Simulation summary

DFT (LDA) run on rutile titanium dioxide(1 1 0) surface, 9.7 Å thick film finished: computed band gap = 1.4 eV; vs measured: bulk TiO2 (rutile, P42/mnm): band gap = 3.0 eV (direct)
DFT-HSE06 run on half-Heusler CoTiAs (space group F-43m, No. 216) finished: computed band gap = 1.7 eV
DFT-PBE run on InScN2(10-10) surface (space group R-3m, No. 166), 3.8 Å thick film finished: computed band gap = 0.4 eV
HSE06+D3(BJ) run on Ga5InAs6(0 1 0) surface (space group Cm, No. 8), 18.6 Å thick film (remark: doubtful: the result may owe much to the strain of another method's geometry) finished: computed band gap = 1.2 eV
GLLB-SC run on 3R-MoS2 (space group R3m) finished: computed band gap = 1.2 eV
RPBE run on LiB2C4 (space group Amm2, No. 38) finished: computed band gap = 0.0 eV
PBE0 run on CdB2H8 (space group P4_2nm, No. 102) finished: computed band gap = 5.7 eV
HSE06@PBE run on lead bromide (space group Pnma, No. 62), free-standing 2D crystal, 1 monolayer finished: computed band gap = 3.6 eV
RPBE run on WMoHf2O10 (space group Cm, No. 8) finished: computed band gap = 0.7 eV
DFT-PBEsol run on zinc blende cadmium sulfide(1 1 0) surface, 12.4 Å thick film finished: computed band gap = 1.5 eV; vs measured: bulk CdS (sphalerite, F-43m): band gap = 2.42 eV (298 K)
rSCAN run on CdO (space group Fm-3m) (remark: doubtful: so small a gap may close between the k-points) finished: computed band gap = 0.1 eV; vs measured: optical gap = 2.1 eV (mostly optical data, may exceed electronic gap)
rev-vdW-DF2 run on PtSeTe (space group P3m1), (11-20) surface, 5.9 Å film finished: computed band gap = 0.0 eV
DFT-PBE run on silicon arsenide, free-standing 2D crystal finished: computed band gap = 1.7 eV
DFT-PBEsol run on NiPt3Si4 (space group Pm, No. 6) finished: computed band gap = 0.0 eV
DFT-PBE run on In4NiZnO8 (space group F-43m, No. 216) finished: computed band gap = 0.0 eV
PBE+D2 run on MoCuKN2 (space group P-4m2, No. 115) finished: computed band gap = 0.0 eV
RPBE run on Cu4AgNi(0 1 0) surface (space group Cm, No. 8), 3.7 Å thick film finished: computed band gap = 0.0 eV
GW (G₀W₀@PBE) run on MgZnSi2O6 (space group R3) finished: computed band gap = 6.3 eV
PBE0@PBE run on GeSiO4 (space group P2_1, No. 4) finished: computed band gap = 6.7 eV
HSE06@PBE run on Bi2Sb2SeTe5 (space group C2/m, No. 12), free-standing 2D crystal, 2-layer stack finished: computed band gap = 0.6 eV
HSE06@PBE run on K2Rb2SeS4 (space group Cmm2, No. 35) finished: computed band gap = 1.8 eV
HSE06@PBE run on GaZn3BN4 (space group Cc, No. 9) finished: computed band gap = 1.9 eV
DFT-HSE06 run on Sb2SeTe2 (space group R3m, No. 160), free-standing 2D crystal, 1 monolayer finished: computed band gap = 1.1 eV; vs measured: bulk Sb2SeTe2 (R-3m): band gap = 0.34 eV (296 K, optical transmission)
HSE06@PBE run on orthorhombic MgSiN2 (space group Pna21), (010) surface, 16.2 Å film finished: computed band gap = 4.4 eV; vs measured: bulk MgSiN2 (wurtzite-type superstructure, orthorhombic, Pna21): band gap = 5.6 eV (powder, X-ray absorption and emission spectroscopy)
DFT-PBE run on manganese ditelluride(0 0 1) surface (space group Fd-3m, No. 227), 8.2 Å thick film finished: computed band gap = 0.0 eV
DFT-PBE run on MgSr2B2S6(1 0 0) surface (space group C2/m, No. 12), 14.5 Å thick film finished: computed band gap = 1.5 eV
HSE06+D3(BJ) run on LiAsSe2(1 1 0) surface (space group C2/m, No. 12), 10.9 Å thick film finished: computed band gap = 0.9 eV; vs measured: bulk LiAsSe2 (Cc): band gap = 1.11 eV (powder)
r2SCAN+D3(BJ) run on Al2TeSe (space group R3m), sheet, 2 layers finished: computed band gap = 1.7 eV
r2SCAN+D4 run on B1 indium nitride finished: computed band gap = 0.4 eV; vs measured: InN (phase not stated): band gap = 0.7 eV (typical value)
HSEsol run on cubic silver oxide (space group Pn-3m, No. 224) finished: computed band gap = 1.2 eV; vs measured: band gap = 1.35 eV (approximate)
HSE06@PBE run on indium monotelluride (space group P-6m2, No. 187), free-standing 2D crystal, 1 monolayer finished: computed band gap = 2.2 eV; vs measured: InTe (P63/mmc): band gap = 1.8 eV (film, 2 layers, scanning tunnelling spectroscopy)
DFT (LDA) run on TiTaAl4 (space group Amm2), (010) surface, 7.8 Å film finished: computed band gap = 0.0 eV